Calculated properties

| crystal | symmetry | case | method | volume [A^3/atom] | lab value |
|---|---|---|---|---|---|
| Ga4NAs2Sb | I-4 | - | PBEsol | 20.5 | - |
| rock-salt BeTe | - | - | r2SCAN+rVV10 | 19.2 | - |
| Hf$_{6}$TeSe$_{3}$ | Amm2 | ε$_{biax}$ = +0.5% in the (001) plane | HSE06+D3(BJ) | 20.8 | - |
| MgHgZnSSe2 | Cc | - | TPSSh | 25.1 | - |
| Nb3CrC4 | Pm-3m | -1% biaxial strain in the (001) plane | HSE06 | 10.5 | - |
| NaLiH$_{6}$PtO$_{6}$ | P3 | - | rVV10 | 8.3 | - |
| Ba$_{2}$Zn$_{4}$Bi$_{3}$P | C222 | - | SOGGA | 24.9 | - |
| ScSe | P-6m2 | - | MACE-MPA-0 (machine-learned potential) | 20.8 | ScSe (Fm-3m): volume 20.09 Å³/atom (diffraction) |
| rock-salt MgSe | - | ε$_{biax}$ = +1.5% in the (110) plane | PET-OMAD-S+D3(BJ) (machine-learned potential) | 19.8 | - |
| Ir$_{5}$Pt | Cmmm | ε$_{biax}$ = -1% in the (001) plane | HSE12s | 13.9 | - |
| B2 LiPd | - | ε$_{biax}$ = +2% in the (111) plane | TPSS | 13.3 | unstrained LiPd (Pm-3m): volume 13.31 Å³/atom (diffraction) |
| Rb$_{2}$InH$_{5}$ | I4mm | - | PBEsol | 19.4 | - |